[GFN1-xTB (tight binding)] Ge2C3 in R3m: volume = 11.4 Å^3/atom
[bond-order (force field)] ordered CdSe0.5Te0.5 in P3m1, [1-100] axis strained uniaxially by -3%: volume = 30.3 Å^3/atom
[DFT-PBEsol] Rh2Sb in Fm-3m: volume = 17.7 Å^3/atom [experiment: Rh2Sb (Pnma): volume = 15.89 Å³/atom (diffraction)]
[DFT-PBE] Sr2TiSnO6 in Pmm2: volume = 13.2 Å^3/atom
[revPBE] WTiO4 in Cmmm: volume = 11.2 Å^3/atom
[DFT-PBE] La2YLuO6 in Pm: volume = 15.0 Å^3/atom
[DFT-PBE] MnFeNi in Cm, -0.75% uniaxial strain along [010]: volume = 11.0 Å^3/atom
[rigid-ion Morse (force field)] BaSrZrSnO6 in F-43m, +1% biaxial strain in the (001) plane: volume = 14.4 Å^3/atom
[DFT-PBEsol] Al2Cu in P-3m1: volume = 14.4 Å^3/atom [experiment: Al2Cu (I4/mcm): volume = 14.96 Å³/atom (diffraction)]
[DFT (LDA)] MnAs in F-43m: volume = 19.2 Å^3/atom [experiment: MnAs (Pnma): volume = 16.73 Å³/atom (diffraction)]
[DFT-r2SCAN] ordered Ga0.6Al0.4P0.6As0.4 in Imm2: volume = 21.3 Å^3/atom
[SevenNet-0 (machine-learned potential)] Mn3CoCu2Al6 in P2/m, at 4.5 GPa: volume = 12.4 Å^3/atom